r²SCAN+rVV10 run on PaSnSe3 [P21/m] finished: average volume per atom = 32.7 Å^3/atom
DFT (r2SCAN) run on Ti5ZnIn2 [I4/mmm] finished: average volume per atom = 17.8 Å^3/atom
DFT (r2SCAN) run on CuZn2F6 [P21/c] finished: average volume per atom = 12.1 Å^3/atom
DFT (r2SCAN) run on Sc5MoN6 [C2/m] finished: average volume per atom = 11.1 Å^3/atom
DFT (r2SCAN) run on Ca3Zn2In2 [Cmmm] finished: average volume per atom = 25.4 Å^3/atom
r²SCAN+rVV10 run on C6H12N5NaO5 [P-1] finished: average volume per atom = 9.1 Å^3/atom
DFT (r2SCAN) run on Ca2Ir3In9 [Cmcm] finished: average volume per atom = 21.4 Å^3/atom
DFT (r2SCAN) run on CaYMg17 [R3m] finished: average volume per atom = 24.4 Å^3/atom
DFT (r2SCAN) run on Li5Ca7Sn11 [Cmcm] finished: average volume per atom = 27.4 Å^3/atom; vs expt.: volume = 27.36 Å³/atom (293 K, diffraction)
DFT (r2SCAN) run on Pd8Cu2Se [Immm] finished: average volume per atom = 15.0 Å^3/atom
DFT (r2SCAN) run on Y2Pd3Zn5 [C2/c] finished: average volume per atom = 17.7 Å^3/atom
r²SCAN+rVV10 run on Rb4As2S5 [Cm] finished: average volume per atom = 32.8 Å^3/atom
DFT (r2SCAN) run on K3PdSc2O6 [C2/m] finished: average volume per atom = 13.6 Å^3/atom
DFT (r2SCAN) run on Gd5As2O10Br [C2/m] finished: average volume per atom = 15.2 Å^3/atom
r²SCAN+rVV10 run on C6H6Cl5NZr [P21/c] finished: average volume per atom = 15.0 Å^3/atom
DFT (r2SCAN) run on Zr2AlSi2 [C2/c] finished: average volume per atom = 17.0 Å^3/atom